r2SCAN+rVV10 predicts that BaBS3 (P1) has a shear modulus of 13 GPa and a Young's modulus of 34 GPa.
r2SCAN+rVV10 predicts that SnGaS$_3$ (P$\bar{3}$1m) has a volume of 22.5 Å³/atom.
r2SCAN+rVV10 gives Ba4SnAs4 (P42/nmc) a net magnetic moment of 0.00 μB/atom.
PBE0 predicts that wakefieldite (VYO$_4$) (remark: without LO-TO splitting) has a highest zone-center phonon frequency of 940 cm-1. In the lab, it shows a highest zone-centre phonon of 890 cm⁻¹ (spontaneous Raman).
hybrid DFT (HSE06) predicts that PbGd2Se4 (P2/m) has a calculated least direct gap of 2.27 eV and a calculated band gap with spin-orbit coupling of 2.00 eV.
DFT (PBEsol) predicts that B1 LiH (temperature: 300) has a lattice thermal conductivity along c at 300 K by the Boltzmann equation in PBEsol of 25.96 W/(m K). When it is measured, the thermal conductivity is 14.3 W/(m K) (single crystal, 300 K).
DFT (r2SCAN) predicts that Ca4Hg3Bi (I4/mmm) has a net magnetic moment of 0.00 μB/atom.
HSE06 with spin-orbit coupling where it matters, at 300 K gives InS (Pnnm) a density-of-states mass of the holes in HSE06 of 1.00 mₑ.
DFT (r2SCAN) gives Zr$_3$GaN$_2$ (P6$_3$/mmc) a volume of 14.7 Å³/atom.
r2SCAN+rVV10 predicts that AgBaTeF (P4/nmm) has a density of 6.63 g/cm³, an energy above competing phases of -56 meV/atom and a cohesive energy of 4.39 eV/atom.
r2SCAN+U predicts that Li7Cu5Mn12O32 (P1) has a formation energy of -1.82 eV/atom.
Boltzmann equation in r2SCAN, with Si's mass set to 72.6 predicts that FeSi-type OsSi (P2$_1$3) (temperature: 300, mass of: Si, mass: 72.6) has a mean lattice thermal conductivity at 300 K by the Boltzmann equation in r2SCAN, with one element's mass changed of 11.91 W/(m K), a lattice thermal conductivity in its best direction at 300 K by the Boltzmann equation in r2SCAN, with one element's mass changed of 11.91 W/(m K), a lattice thermal conductivity in its worst direction at 300 K by the Boltzmann equation in r2SCAN, with one element's mass changed of 11.91 W/(m K), a ratio of the best direction's lattice thermal conductivity to the worst's at 300 K by the Boltzmann equation in r2SCAN, with one element's mass changed of 1.00, a mean lattice thermal conductivity with one isotope of each element at 300 K by the Boltzmann equation in r2SCAN, with one element's mass changed of 12.06 W/(m K) and a mean width of the phonons, as a share of their frequency, at 300 K by the Boltzmann equation in r2SCAN, with one element's mass changed of 0.55 %.